Simulation summary

[rigid-ion Morse (force field)] tetragonal SnZrCa2O6 (I4/m) (remark: without LO-TO splitting): top zone-centre optical mode = 929 cm⁻¹
[r2SCAN+rVV10] monoclinic Ti2NbMoO8 (C2/m), at p = 8 GPa: magnetic moment per atom = 0.25 μB/atom
[DFT-r2SCAN] RbFeZrF7 (Cmcm): magnetic moment per atom = 0.40 μB/atom
[SevenNet-0 (machine-learned potential)] monoclinic BiAgO2 (C2/m): mean atomic volume = 19.0 Å3/atom
[PET-MAD-S 1.6 (machine-learned potential)] VW2N3 (Amm2), +2.25% shear strain between [010] and [100]: elastic strain energy = 2.219 meV atom⁻¹, stress in shear = 3.094 GPa
[DFT-PBE] tetragonal ZrHfS4 (P-4m2) (remark: without LO-TO splitting): top zone-centre optical mode = 367 cm⁻¹
[DFT (LDA)] Sc3P2 (P4/m), -1.5% biaxial strain in the (001) plane: calculated bandgap energy = 0.00 eV
[DFT-PBEsol] cubic SnInNi2 (Fm-3m): mean atomic volume = 15.1 Å3/atom
[DFT-PBEsol] rhombohedral TiCrCN (R3m), biaxially strained by -2% in the (0001) plane (remark: not the ground state): mean atomic volume = 8.7 Å3/atom
[HSE06@PBE] triclinic aluminum orthoniobate (P-1): calculated direct band gap = 4.862 eV
[DFT-PBE] cubic diplatinum silicide (Fm-3m): bulk modulus B = 209 GPa
[MACE-MPA-0 (machine-learned potential)] monoclinic MoWN (P2/m), under +4.5% shear between [010] and [100]: elastic strain energy = 6.562 meV atom⁻¹, stress in shear = 3.941 GPa
[DFT-r2SCAN] cubic TaGe (F-43m): density of states N(E) averaged over approximately EF ± 0.2 eV = 0.701 states/eV per atom, average electron speed at the Fermi level = 4.249 10⁵ m/s
[DFT-PBE] cubic titanium(II) telluride (F-43m): energy relative to the NiAs-type phase = 459.1 meV atom⁻¹
[PET-OMat-S (machine-learned potential)] hexagonal Ni2Co2SiGe (P-6m2): Hill-averaged shear modulus GH = 39.89 GPa, VRH-averaged elastic modulus E = 112.2 GPa, C11 = 288.5 GPa, C12 = 235.8 GPa, C13 = 111.3 GPa, C33 = 324.2 GPa
[PET-MAD-S 1.6 (machine-learned potential)] In3AlP3As (R3m): formation energy = -0.44 eV atom⁻¹
[DFT-PBEsol] Sc4VN5 (R-3m), +6.75% shear strain between [11-20] and [0001]: density of states N(E) averaged over approximately EF ± 0.2 eV = 0.193 states/eV per atom, elastic strain energy = 26.82 meV atom⁻¹, stress in shear = 12.13 GPa
[PBE+D3] tetragonal anhydrous lithium hydroxide (P4/nmm), ε_[100] = -1.5%, uniaxial: calculated direct band gap = 4.259 eV
[DFT (LDA)] CsVMo2O8 (P-3m1): magnetic moment per atom = 0.17 μB/atom
[LAK] copper: mean atomic volume = 12.2 Å3/atom; vs expt.: volume 11.50 Å³/atom (diffraction)
[DFT-PBE] cubic vanadium(III) nitride (F-43m): formation energy = -0.78 eV atom⁻¹; vs expt.: VN (Fm-3m): formation enthalpy -52 kcal/mol (298 K)
[DFT-PBEsol] SrZrO3 (Pnma): mean atomic volume = 13.7 Å3/atom; vs expt.: volume 13.79 Å³/atom (diffraction)
[DFT-r2SCAN] ZrSSe, sheet: lowest zone-centre optic mode frequency (negative when imaginary) = 119.9 cm⁻¹
[DFT-r2SCAN] orthorhombic Al2InSc2N5 (Immm): longest Sc–neighbour distance in the first coordination sphere = 2.295 Å